crystal; space group; system; functional; remark; result; experiment
Ca3In4O9; R32; -; SevenNet-l3i5 (machine-learned potential); -; "G_Hill 38.51 GPa; Hill-averaged Young's modulus 104.5 GPa; elastic modulus C11 198.6 GPa; elastic modulus C12 102.8 GPa; elastic modulus C13 66.41 GPa; elastic modulus C33 227.8 GPa"; -
Mo6NiTa2; C2/m, monoclinic; -; DFT-HSE06; -; average DOS within approximately ±0.2 eV of the Fermi level 0.549 states/eV per atom; -
CLu3Tl; Pm-3m, cubic; -; DFT (LDA); -; E_f -0.6 eV/atom; -
Sn4Ti6Zr; R-3m, rhombohedral; -1% biaxial strain in the (0001) plane; PET-MAD-S 1.6 (machine-learned potential); -; volume 19 A^3/atom; -
NiPt7; Fm-3m, cubic; -1% uniaxial strain along [111]; DFT-HSE06; -; "average DOS within approximately ±0.2 eV of the Fermi level 0.545 states/eV per atom; spin polarization near the Fermi level -11.22 %; maximum site-projected spin moment 1.520 Bohr magnetons"; -
CdTe; P-3m1; -; TASK; -; electron effective mass m* 0.20 m_0; CdTe (phase not stated): electron mass 0.096 m_e (zone-centre band edge, estimated for 0 K)
AlAs2In5P4; P3m1, trigonal; -; DFT-PBEsol; doubtful: the gap is so narrow that the bands may be inverted; electron effective mass m* 0.04 m_0; -
Pt3Ag2Cu2; C2/m; -; EAM (force field); -; "G_Hill 54.43 GPa; Hill-averaged Young's modulus 147.6 GPa; Poisson's ratio (Hill) 0.356; v_L (polycrystal) 3.996 km/s; polycrystalline transverse sound velocity 1.890 km/s; elastic Debye temperature θ_D 260.0 K"; -
C6H8N3O5Re; P-1; at 6 GPa; HSE06+D3(BJ); -; volume 8 A^3/atom; C6H8N3O5Re (P-1) at ambient pressure: volume 10.56 Å³/atom (292 K, diffraction)
ordered WS0.5SeTe0.5; P3m1, trigonal; -0.8% biaxial strain in the (0001) plane; r2SCAN+D3(BJ); -; "elastic strain energy 2.032 meV atom⁻¹; avg. in-plane stress (+ = tension) -1.917 GPa"; -
InMn2Rh3; P4/mmm, tetragonal; +1.6% uniaxial strain along [001], other dimensions held; LDA (VWN); -; "average DOS within approximately ±0.2 eV of the Fermi level 0.652 states/eV per atom; spin polarization near the Fermi level 74.65 %; maximum site-projected spin moment 3.374 Bohr magnetons"; -
Se8Sn3Ta; P2/m, monoclinic; -; rev-vdW-DF2; -; volume 26 A^3/atom; -
Mo2S4V; C2/m, monoclinic; -; DFT-HSE06; -; magnetization M 0.4 μ_B/atom; -
MnFe3Co2Ni2; Amm2; at 10 GPa; DFT-PBEsol; -; volume 10 A^3/atom; -
NSc3; R-3c, rhombohedral; -1.5% biaxial strain in the (10-10) plane, other dimensions held; DFT-r2SCAN; -; "average nearest-neighbor distance ⟨d_NN⟩ 2.228 Å; shortest N–neighbor distance in the first coordination shell 2.222 Å; longest N–X distance (X = first-shell neighbor) 2.245 Å"; -
C8H8Br4; P2_1/c, monoclinic; at 1 GPa; r2SCAN+D3(BJ); without LO-TO splitting; highest optical phonon frequency at Γ 3130 cm-1; -
Al4AsNP2; P3m1, trigonal; -; DFT-HSE06; doubtful: it includes the strain energy of another functional's geometry; E_f -0.6 eV/atom; -
wurtzite zinc selenide; P6_3mc, hexagonal; -1.5% uniaxial strain along [1-100]; DFT-HSE06; -; electron effective mass m* 0.13 m_0; unstrained ZnSe (cubic, F-43m): electron mass 0.16 m_e
Mg5S3Se2; Immm; -; DFT-PBEsol; -; min. optical phonon freq. at Γ (imag. as negative) 91.74 cm-1; -
CsLaO6Pb2; P4/mmm, tetragonal; -; SevenNet-0 (machine-learned potential); -; "elastic modulus C44 45.08 GPa; Poisson's ratio (Hill) 0.276; v_L (polycrystal) 4.694 km/s; polycrystalline transverse sound velocity 2.610 km/s; elastic Debye temperature θ_D 342.4 K"; -
AgAl2Te4; P-42m, tetragonal; -; DFT-HSE06; -; min. optical phonon freq. at Γ (imag. as negative) 48.25 cm-1; -
C4H5N3Te; P-1, triclinic; -; HSE06+D3(BJ); -; B_0 13 GPa; -
O9Pb3Ti2Zr; P4/mmm, tetragonal; -; rSCAN; -; hole effective mass m_h* harmonically averaged over directions 0.465 m_0; -
GeMnZr; P-62m, hexagonal; spins up-up-down; AM05; -; theoretical energy gap 0.0 eV; -
Fe2V; Fd-3m, cubic; -; MACE-MPA-0 (machine-learned potential); -; B_0 145 GPa; -
TaAg2Al2Ge; I4/mmm; on the lattice of TaNi2Al2Ge; DFT (LDA); -; average DOS within approximately ±0.4 eV of the Fermi level 0.474 states/eV per atom; -
BaCuO6Se; P312, trigonal; -; DFT-PBEsol; -; E_f -1.2 eV/atom; -
Ru3V5; P4/mmm, tetragonal; +2.25% biaxial strain in the (001) plane; PET-OMat-S (machine-learned potential); -; "elastic strain energy 16.60 meV atom⁻¹; avg. in-plane stress (+ = tension) 8.631 GPa"; -
Ti5VAlC3; R3m; +1% uniaxial strain along [0001]; DFT-PBEsol; -; "cell length a 2.999 Å; unit-cell edge length c 48.90 Å; volumetric mass density 4.620 g/cm³; average nearest-neighbor distance ⟨d_NN⟩ 2.237 Å; shortest Ti–neighbor distance in the first coordination shell 2.047 Å; longest Ti–X distance (X = first-shell neighbor) 2.168 Å"; -
Co3Fe; P6_3/mmc, hexagonal; -; EAM (force field); without LO-TO splitting; highest optical phonon frequency at Γ 310 cm-1; -
Au2CoNb; P4/mmm, tetragonal; -; SevenNet-0 (machine-learned potential); doubtful: it relaxed to a cell whose proportions differ from the given one's by over 8%; E_f 0.0 eV/atom; -
PbZnTe2; R3m; -2% biaxial strain in the (0001) plane; DFT (LDA); -; min. optical phonon freq. at Γ (imag. as negative) 20.45 cm-1; -